First-principles data

[hybrid DFT (HSE06)] Mg2Si (space group Fm-3m): lattice thermal conductivity along a at 300 K by the Boltzmann equation in HSE06 = 11.63 W/(m K), lattice thermal conductivity along b at 300 K by the Boltzmann equation in HSE06 = 11.63 W/(m K), lattice thermal conductivity along c at 300 K by the Boltzmann equation in HSE06 = 11.63 W/(m K), free path beyond which half of the heat is carried at 300 K by the Boltzmann equation in HSE06 = 26.4 nm, mean lattice thermal conductivity with one isotope of each element at 300 K by the Boltzmann equation in HSE06 = 12.48 W/(m K), share of the heat-carrying phonons' scattering that is by four-phonon collisions at 300 K by the Boltzmann equation in HSE06 = 7.9 %; vs expt.: thermal conductivity = 7.9 W/(m K) (298 K, lattice part), thermal conductivity = 8.75 W/(m K) (300 K, total thermal conductivity)
[r2SCAN+rVV10] hexagonal AlDyCO (space group P63mc): volume = 13 Å³/atom
[hybrid DFT (HSE06)] monoclinic Ga2Si2O7 (space group P21/c): lattice thermal conductivity in its best direction at 300 K by the Boltzmann equation in HSE06 = 11.04 W/(m K)
[Meep, on PBEsol] tetragonal Ti5Te4 (space group I4/m), gap: HSE06, wavelength: 193, period: 100, width: 30, height: 150: wire-grid extinction ratio at 193 nm = 23.6 dB, wire-grid transmittance at 193 nm = 30 %
[Boltzmann equation in r2SCAN+U] K2Cu3Ge5O14 (space group P-1): share of the lattice thermal conductivity that is tunnelling between modes at 300 K by the Boltzmann equation in r2SCAN+U = 21.02 %, mean width of the phonons, as a share of their frequency, at 300 K by the Boltzmann equation in r2SCAN+U = 3.47 %
[DFT (r2SCAN)] orthorhombic CoCu2YBa2O7(110) (space group Ima2): surface energy = 1.1 J/m2
[r2SCAN+U] tetragonal gadolinium cuprate (space group I4/mmm): volume = 13 Å³/atom; vs expt.: volume = 12.75 Å³/atom (diffraction)
[DFT (r2SCAN)] orthorhombic chromium monoboride: largest atomic moment = 0.59 μB, magnetisation = 0.00 T, size of the spin polarisation at Fermi level = 0.00 %, lead of parallel spins over the best other order = -8 meV per magnetic atom
[DFT (r2SCAN)] Co3Al2B2 (space group Cmmm): net moment = 0.3 μB/atom
[r2SCAN+rVV10] orthorhombic Rh5Sc (space group Cmmm): calculated band gap = 0.0 eV
[r2SCAN+rVV10] rhombohedral InZnAsTe(01-18) (space group R3m): surface energy = 0.6 J/m2
[hybrid DFT (HSE06)] tetragonal GaAg2BSe4 (space group I-4): least vertical distance from the electrons' band to the next, near its edge, in HSE06, up to 5 eV = 0.94 eV
[r2SCAN+rVV10] rhombohedral In7Te10 (space group R32): density-of-states mass of the electrons = 1.25 mₑ, density-of-states mass of the holes = 5.47 mₑ, electrons' least distance to the next band, among the states near their edge = 0.02 eV, electron mass in the lightest direction = 0.54 mₑ, electron mass in the heaviest direction = 1.30 mₑ, distance from the electrons' edge to the other spin's = 0.00 eV
[the bands' velocities (r2SCAN, with PBEsol's spin-orbit correction)] orthorhombic Ac3NaSe4 (space group Cmmm), spin-orbit: if heavy: plasma energy in r2SCAN = 3.33 eV
[DFT (r2SCAN)] orthorhombic yttrium scandate (space group Pnma): lattice thermal conductivity along a at 300 K by the Boltzmann equation in r2SCAN = 3.59 W/(m K), lattice thermal conductivity along b at 300 K by the Boltzmann equation in r2SCAN = 3.33 W/(m K), lattice thermal conductivity along c at 300 K by the Boltzmann equation in r2SCAN = 3.52 W/(m K), free path beyond which half of the heat is carried at 300 K by the Boltzmann equation in r2SCAN = 28.9 nm, mean lattice thermal conductivity with one isotope of each element at 300 K by the Boltzmann equation in r2SCAN = 3.49 W/(m K), share of the heat-carrying phonons' scattering that is by four-phonon collisions at 300 K by the Boltzmann equation in r2SCAN = 18.1 %; vs expt.: YScO3 (cubic sesquioxide, Ia-3): thermal conductivity = 4.1 W/(m K) (single crystal, undoped)
[r2SCAN+rVV10, from the Fermi surface] Hg2SiF5 (space group Cm): mean plasma frequency = 3.49 eV